Computed values

[rev-vdW-DF2] GeSb2Se4, sheet: lattice parameter along the a axis = 3.988 Å, mean nearest-neighbor separation = 2.785 Å, thickness t measured between outermost atomic centres = 10.53 Å
[rev-vdW-DF2] PtTe, atomically thin sheet, bilayer, parallel stacking, Te over Pt: lattice parameter along the a axis = 3.960 Å, mean nearest-neighbor separation = 2.636 Å, thickness t measured between outermost atomic centres = 11.28 Å, centre-to-centre interlayer spacing = 7.214 Å
[r2SCAN+rVV10] WS2, sheet, two layers, parallel, S over S: lattice parameter along the a axis = 3.172 Å, mean nearest-neighbor separation = 2.408 Å, thickness t measured between outermost atomic centres = 9.980 Å, centre-to-centre interlayer spacing = 6.853 Å
[DFT-PBEsol] cubic Mn2RhCo [Fm-3m, No. 225]: lattice parameter along the a axis = 5.814 Å, crystal density = 9.185 g/cc, mean nearest-neighbor separation = 2.517 Å, avg. distance from Mn to its 8 NNs = 2.517 Å
[r2SCAN+D3(BJ)] Bi2SeTe2, atomically thin sheet, parallel-stacked bilayer, Te on top of Te: lattice parameter along the a axis = 4.302 Å, mean nearest-neighbor separation = 3.018 Å, thickness t measured between outermost atomic centres = 17.62 Å, centre-to-centre interlayer spacing = 10.23 Å
[DFT-PBEsol] tetragonal yttrium niobate [I-4m2, No. 119]: lattice parameter along the a axis = 3.987 Å, length of lattice vector c = 10.90 Å, crystal density = 4.709 g/cc, mean nearest-neighbor separation = 2.003 Å, avg. distance from Nb to its 6 NNs = 1.993 Å; vs experiment: YNbO4 (β-fergusonite, C2/c): density = 5.57 g/cm³ (calculated from cell)
[PBE+D3(BJ)] Ce2TeI2, atomically thin sheet: lattice parameter along the a axis = 4.351 Å, mean nearest-neighbor separation = 3.148 Å, thickness t measured between outermost atomic centres = 7.670 Å
[PBE+D3(BJ)] PtSSe, atomically thin sheet, parallel-stacked bilayer, Se on top of Se: lattice parameter along the a axis = 3.644 Å, mean nearest-neighbor separation = 2.445 Å, thickness t measured between outermost atomic centres = 7.421 Å, centre-to-centre interlayer spacing = 4.875 Å
[PBE+D3(BJ)] InGaSe2, atomically thin sheet, untwisted bilayer, Se facing a hollow of the other layer: lattice parameter along the a axis = 3.894 Å, mean nearest-neighbor separation = 2.571 Å, thickness t measured between outermost atomic centres = 13.29 Å, centre-to-centre interlayer spacing = 8.168 Å
[DFT-PBE] fcc elemental silver: lattice parameter along the a axis = 4.146 Å, crystal density = 10.05 g/cc, mean nearest-neighbor separation = 2.932 Å, avg. distance from Ag to its 12 NNs = 2.932 Å; vs experiment: a = 4.08 Å (cubic, 300 K), density = 10.5 g/cm³ (bulk)
[DFT-PBEsol] hexagonal titanium diboride: lattice parameter along the a axis = 3.019 Å, length of lattice vector c = 3.186 Å, crystal density = 4.588 g/cc, mean nearest-neighbor separation = 1.949 Å, avg. distance from Ti to its 12 NNs = 2.361 Å; vs experiment: a = 3.028, c = 3.228 Å, density = 4.5 g/cm³ (whisker)
[DFT-PBEsol] hexagonal TaSnS2 [P6_3/mmc, No. 194]: lattice parameter along the a axis = 3.288 Å, length of lattice vector c = 17.40 Å, crystal density = 7.416 g/cc, mean nearest-neighbor separation = 2.540 Å, avg. distance from Sn to its 2 NNs = 2.791 Å; vs experiment: a = 3.307, c = 17.44 Å (neutron powder diffraction), density = 7.31 g/cm³ (density from cell, neutron powder diffraction)
[DFT-PBE] cubic antiperovskite Cu3PdN: lattice parameter along the a axis = 3.889 Å, crystal density = 8.779 g/cc, mean nearest-neighbor separation = 2.106 Å, avg. distance from Pd to its 12 NNs = 2.750 Å
[rev-vdW-DF2] molybdenum ditelluride, atomically thin sheet, 180°-twisted bilayer, Te-on-Mo stacking: lattice parameter along the a axis = 3.546 Å, mean nearest-neighbor separation = 2.737 Å, thickness t measured between outermost atomic centres = 10.70 Å, centre-to-centre interlayer spacing = 7.062 Å
[PBE+D3(BJ)] TiSe2, sheet, two layers, parallel, Se over a deeper Se: lattice parameter along the a axis = 3.477 Å, mean nearest-neighbor separation = 2.543 Å, thickness t measured between outermost atomic centres = 9.075 Å, centre-to-centre interlayer spacing = 5.939 Å
[PBE+D3(BJ)] InAlO3, atomically thin sheet, 180°-twisted bilayer, O-on-Al stacking: lattice parameter along the a axis = 3.126 Å, mean nearest-neighbor separation = 1.981 Å, thickness t measured between outermost atomic centres = 12.12 Å, centre-to-centre interlayer spacing = 7.299 Å
[DFT-PBEsol] monoclinic IrCo2Pt [C2/m, No. 12]: lattice parameter along the a axis = 8.545 Å, b-axis length = 2.646 Å, length of lattice vector c = 4.602 Å, crystal density = 16.39 g/cc, mean nearest-neighbor separation = 2.576 Å, lattice angle β of the conventional cell = 100.3 deg
[PBE+D3(BJ)] tin ditelluride, atomically thin sheet, 180°-twisted bilayer, Te-on-Sn stacking: lattice parameter along the a axis = 4.137 Å, mean nearest-neighbor separation = 2.972 Å, thickness t measured between outermost atomic centres = 9.571 Å, centre-to-centre interlayer spacing = 6.035 Å
[DFT-PBEsol] hP12-WB2 [P63/mmc]: lattice parameter along the a axis = 3.005 Å, length of lattice vector c = 13.95 Å, crystal density = 12.52 g/cc, mean nearest-neighbor separation = 1.935 Å, avg. distance from W to its 10 NNs = 2.337 Å; vs experiment: a = 2.984, c = 13.886 Å (polycrystal, powder XRD); WB2 (hexagonal): density = 12.75 g/cm³
[rev-vdW-DF2] cobalt(II) chloride, atomically thin sheet: lattice parameter along the a axis = 3.475 Å, mean nearest-neighbor separation = 2.416 Å, thickness t measured between outermost atomic centres = 2.692 Å
[rev-vdW-DF2] tungsten diselenide, atomically thin sheet, 180°-twisted bilayer, Se-on-W stacking: lattice parameter along the a axis = 3.300 Å, mean nearest-neighbor separation = 2.543 Å, thickness t measured between outermost atomic centres = 9.948 Å, centre-to-centre interlayer spacing = 6.580 Å
[PBE+D3(BJ)] AsSbSe2Te, atomically thin sheet, 180°-twisted bilayer, Se-on-As stacking: lattice parameter along the a axis = 3.955 Å, mean nearest-neighbor separation = 2.770 Å, thickness t measured between outermost atomic centres = 16.54 Å, centre-to-centre interlayer spacing = 9.591 Å
[DFT-PBE] monoclinic BiSbSe3 [Cc, No. 9]: lattice parameter along the a axis = 10.88 Å, b-axis length = 7.963 Å, length of lattice vector c = 7.315 Å, crystal density = 6.184 g/cc, mean nearest-neighbor separation = 2.718 Å, lattice angle β of the conventional cell = 105.7 deg
[DFT-r2SCAN] trigonal PdCuSnBi [P3m1, No. 156]: lattice parameter along the a axis = 4.228 Å, length of lattice vector c = 5.371 Å, crystal density = 9.941 g/cc, mean nearest-neighbor separation = 2.689 Å, avg. distance from Sn to its 6 NNs = 2.768 Å
[rev-vdW-DF2] boron nitride, atomically thin sheet: lattice parameter along the a axis = 2.509 Å, mean nearest-neighbor separation = 1.449 Å, thickness t measured between outermost atomic centres = 0.000 Å
[DFT-PBEsol] tetragonal Sn3Si [P-4m2, No. 115]: lattice parameter along the a axis = 4.420 Å, length of lattice vector c = 6.288 Å, crystal density = 5.195 g/cc, mean nearest-neighbor separation = 2.676 Å, avg. distance from Si to its 4 NNs = 2.637 Å
[PBE+D3(BJ)] indium monosulfide, atomically thin sheet, bilayer, parallel stacking, S over In: lattice parameter along the a axis = 3.864 Å, mean nearest-neighbor separation = 2.530 Å, thickness t measured between outermost atomic centres = 13.23 Å, centre-to-centre interlayer spacing = 8.056 Å
[DFT-r2SCAN] orthorhombic WMo2 [Fmmm, No. 69]: lattice parameter along the a axis = 3.155 Å, b-axis length = 4.474 Å, length of lattice vector c = 13.37 Å, crystal density = 13.22 g/cc, mean nearest-neighbor separation = 2.729 Å, avg. distance from W to its 8 NNs = 2.735 Å
[DFT-PBE] rutile titania [P4_2/mnm, No. 136]: lattice parameter along the a axis = 4.647 Å, length of lattice vector c = 2.968 Å, crystal density = 4.139 g/cc, mean nearest-neighbor separation = 1.960 Å, avg. distance from Ti to its 6 NNs = 1.975 Å; vs experiment: a = 4.594, c = 2.959 Å (rutile), density = 4.26 g/cm³ (rutile, specific gravity)
[PBE+D3(BJ)] BiInSeTe2, sheet, two layers, parallel, Te over In: lattice parameter along the a axis = 4.219 Å, mean nearest-neighbor separation = 2.959 Å, thickness t measured between outermost atomic centres = 16.85 Å, centre-to-centre interlayer spacing = 9.910 Å
[PBE+D3(BJ)] MoSTe, sheet, two layers, parallel, S over a hollow: lattice parameter along the a axis = 3.321 Å, mean nearest-neighbor separation = 2.516 Å, thickness t measured between outermost atomic centres = 9.865 Å, centre-to-centre interlayer spacing = 6.480 Å
[DFT-PBE] hexagonal ZrNbN2 [P-6m2, No. 187]: lattice parameter along the a axis = 3.069 Å, length of lattice vector c = 5.569 Å, crystal density = 7.755 g/cc, mean nearest-neighbor separation = 2.236 Å, avg. distance from Zr to its 6 NNs = 2.290 Å